Simulation summary

| compound | space group | system | theory | remark | result | measured |
|---|---|---|---|---|---|---|
| V2TiTa3C6 | P4mm, tetragonal | - | PET-OMat-S (machine-learned potential) | - | mean atomic volume 10 Å3/atom | - |
| Ni3Pt3Co3W2Mn | P-1, triclinic | - | r²SCAN | - | E_form -0.1 eV atom⁻¹ | - |
| AlCu5 | Cmmm, orthorhombic | - | MACE-MPA-0 (machine-learned potential) | without LO-TO splitting | ω_max(Γ) 276 cm-1 | - |
| SnZrTe | P4/nmm, tetragonal | - | GGA-PBEsol | - | isotropically averaged Drude plasma energy 2.346 eV; unscreened plasma energy in the basal plane 2.804 eV; c-axis unscreened plasma energy 0.888 eV; direction-averaged resistivity scaling figure of merit (ρ0λ) 45.74 10⁻¹⁶ Ω m²; ρλ figure of merit for basal-plane transport 32.97 10⁻¹⁶ Ω m²; c-axis resistivity–mean free path product 202.8 10⁻¹⁶ Ω m² | - |
| CAS2 | P-3, trigonal | - | r2SCAN+rVV10 | - | mean atomic volume 13 Å3/atom | CaAl2Si2O8 (P-1): volume = 12.85 Å³/atom (diffraction) |
| Rb2PdS2 | Immm | -0.5% uniaxial strain along [100] | GGA-PBEsol | without LO-TO splitting | ω_max(Γ) 320 cm-1 | - |
| TlLi2AsSe4 | I-42m, tetragonal | - | r2SCAN+rVV10 | doubtful | hole eff. mass (directional harmonic avg.) 0.487 m₀ | - |
| W2Ti2N3 | I4/mmm, tetragonal | - | DFT-LDA | - | mean atomic volume 10 Å3/atom | - |
| TiCrSi3C5 | P3m1, trigonal | - | PET-OMat-S (machine-learned potential) | without LO-TO splitting | ω_max(Γ) 796 cm-1 | - |
| InAuIrZr | F-43m, cubic | - | MACE-MPA-0 (machine-learned potential) | - | single-crystal elastic constant C11 132.1 GPa; single-crystal elastic constant C12 143.5 GPa; single-crystal elastic constant C44 28.20 GPa | - |
| AlSe | Fm-3m | - | HSE | - | density of states N(E) averaged over approximately EF ± 0.4 eV 0.345 states/eV per atom; maximum zone-centre phonon frequency ω_max of the modelled cell 156.0 cm-1 | - |
| Nb4Rh4Sn3Sb | P-43m | - | r2SCAN+SOC | - | density of states N(E) averaged over approximately EF ± 0.4 eV 0.864 states/eV per atom | - |
| RbSbO2 | C2/c | - | r²SCAN | - | compression modulus 28 GPa | - |
| Sc3As2Bi | P-3m1 | - | MACE-MPA-0 (machine-learned potential) | - | single-crystal elastic constant C44 53.70 GPa; Hill-averaged Poisson ratio 0.266; longitudinal acoustic velocity (polycrystalline average) 4.672 km s⁻¹; polycrystalline shear wave velocity 2.637 km s⁻¹; Debye temperature from elastic wave velocities 308.8 K | - |
| strontium iron tungstate | Fm-3m, cubic | - | v2-sregTM | doubtful: the run may have ended in a false, metastable or unconverged electronic or spin state | density of states N(E) averaged over approximately EF ± 0.2 eV 0.615 states/eV per atom; spin polarization near the Fermi level -32.37 %; largest on-site spin moment 1.713 μ_B | Sr2FeWO6 (P21/c): ordered moment = 3.86 μB (for Fe, 10 K, neutron powder diffraction) |
| HfTiMnIr | P4mm | - | MACE-MPA-0 (machine-learned potential) | - | mean atomic volume 15 Å3/atom | - |
| Al2Cu2NiIrW2 | P-4m2, tetragonal | - | BLYP | doubtful: it includes the strain energy of another functional's geometry | E_form 0.0 eV atom⁻¹ | - |
| cobalt monoboride | P6_3/mmc, hexagonal | same cell size and shape as IrB | r2SCAN+SOC | doubtful: the run may have ended in a false, metastable or unconverged electronic or spin state | net spin moment 0.4 μB per atom | - |
| InCoPt2 | P4/mmm, tetragonal | - | GGA-PBEsol | - | density of states N(E) averaged over approximately EF ± 0.2 eV 1.096 states/eV per atom; mean carrier speed at the Fermi energy 2.292 10⁵ m/s; spin polarization near the Fermi level -75.50 %; shear modulus (VRH average) 75.02 GPa; E_VRH 200.7 GPa; single-crystal elastic constant C11 259.2 GPa | - |
| rhombohedral lanthanum ferrite | R-3c, rhombohedral | (0001)-plane biaxial strain: -2.4% | vdW-DF-C09 | - | density of states N(E) averaged over approximately EF ± 0.2 eV 0.609 states/eV per atom; spin polarization near the Fermi level -61.40 %; largest on-site spin moment 2.772 μ_B | unstrained LaFeO3 (Pnma): ordered moment = 4.65 μB (for Fe, 43 K, neutron powder diffraction) |
| GaInAs2 | Cm, monoclinic | - | DFT-LDA | - | E_form -0.3 eV atom⁻¹ | - |
| gallium arsenide | P4/nmm, tetragonal | - | r2SCAN+rVV10 | doubtful: it relaxed to a cell whose proportions differ from the given one's by over 8% | frequency of the lowest Γ-point optical mode (negative values denote imaginary frequencies) 58.88 cm-1 | - |
| Ti2Pt2S3Se5 | Pm | +2.25% uniaxial strain along [001], other dimensions held | rVV10 | without LO-TO splitting | ω_max(Γ) 310 cm-1 | - |
| ScNaCs2H6 | Fm-3m, cubic | - | LDA (VWN) | - | me* 0.87 m₀ | - |
| Bi2OS2 | P4/nmm, tetragonal | (001)-plane biaxial strain: +2% | HSE06+D3 | without LO-TO splitting | ω_max(Γ) 483 cm-1 | - |
| Al3As2Sb | P3m1, trigonal | pressurized to 2 GPa | GGA-PBEsol | - | mean atomic volume 24 Å3/atom | - |
| Ru3W4 | R3m, rhombohedral | - | HSE | - | mean atomic volume 15 Å3/atom | - |
| In2Zn2LuY3 | I4mm, tetragonal | - | GGA-PBEsol | - | density of states N(E) averaged over approximately EF ± 0.4 eV 0.658 states/eV per atom; shear modulus (VRH average) 37.90 GPa; E_VRH 95.90 GPa; maximum zone-centre phonon frequency ω_max of the modelled cell 182.7 cm-1; alloy formation enthalpy from the P4/mmm parent compounds Y2ZnIn and Lu2ZnIn 0.625 meV atom⁻¹; Hill-averaged Poisson ratio 0.265 | - |
| Co2TiNa3O6 | C2/m, monoclinic | - | SevenNet-0 (machine-learned potential) | - | shear modulus (VRH average) 26.24 GPa; E_VRH 71.61 GPa; maximum zone-centre phonon frequency ω_max of the modelled cell 524.8 cm-1; Hill-averaged Poisson ratio 0.364; longitudinal acoustic velocity (polycrystalline average) 5.386 km s⁻¹; polycrystalline shear wave velocity 2.489 km s⁻¹ | - |
| TaAsO5 | P4/nmm, tetragonal | - | HSE06+BSE | - | lowest direct exciton binding energy 1.251 eV; photon energy of the first optically allowed exciton resonance 5.122 eV; BSE refractive index at 589 nm 2.033 | - |
| SnIn2F4 | I4/mmm, tetragonal | - | r2SCAN+rVV10 | - | compression modulus 35 GPa | - |
| GaTa4Si | I422, tetragonal | - | HISS | - | density of states N(E) averaged over approximately EF ± 0.2 eV 0.377 states/eV per atom | - |